DFT results

layered hexagonal MoMgN2; DFT-PBEsol; volume: 9.6 Å³/atom [lab value: volume 9.68 Å³/atom (298 K, diffraction)]
tetragonal CuYSi in P4/nmm, at 1.5 GPa; DFT-HSE06; theoretical E_gap: 0.00 eV
ZnCN2 in R-3m; DFT (LDA) (remark: doubtful: it includes the strain energy of another functional's geometry); formation energy: -0.31 eV atom⁻¹
trigonal Ga2AlAs2Bi in P3m1, on the lattice of Ga2AlAs2Sb; DFT-PBEsol; shear modulus (VRH average): 26.70 GPa; modulus of elasticity (Hill average): 70.55 GPa; elastic constant C11: 100.4 GPa; elastic constant C12: 51.60 GPa; elastic constant C13: 39.58 GPa; elastic constant C33: 129.9 GPa
tetragonal CuPd2Zr in I4/mmm; DFT (LDA) (remark: doubtful: it includes the strain energy of another functional's geometry); formation energy: -0.63 eV atom⁻¹
Cs2GeClBr3 in Immm; SCAN (remark: doubtful: it includes the strain energy of another functional's geometry); formation energy: -1.61 eV atom⁻¹
monoclinic SnIn2Br4 in C2/m; DFT-HSE06; theoretical minimum direct energy gap: 2.412 eV
BiNiO3 in Imma; DFT-HSE06; maximum atom-resolved spin moment: 1.225 μ_B [lab value: BiNiO3 (P-1): ordered moment 1.76 μB (for Ni, 5 K, neutron powder diffraction)]
Ag7Ni2 in Fmmm; DFT-r2SCAN; volume: 15.7 Å³/atom
ZrTeSe4 in C2/m, -3% biaxial strain in the (100) plane; r²SCAN+D3(BJ); theoretical E_gap: 0.53 eV
orthorhombic Mn2Hf2N in Cmmm, on the lattice of Hf2Ti2N; PBEsol+SOC; magnetic moment per atom: 1.07 μB per atom
rhombohedral Al5Co2 in R-3m, spins ferromagnetic; DFT-PBEsol; cell parameter a: 2.757 angstrom; lattice parameter c: 43.70 angstrom; theoretical density: 4.376 g/cm³; average nearest-neighbour interatomic distance: 2.527 angstrom [lab value: Al5Co2 (P63/mmc): density 4.329 g/cm³ (X-ray)]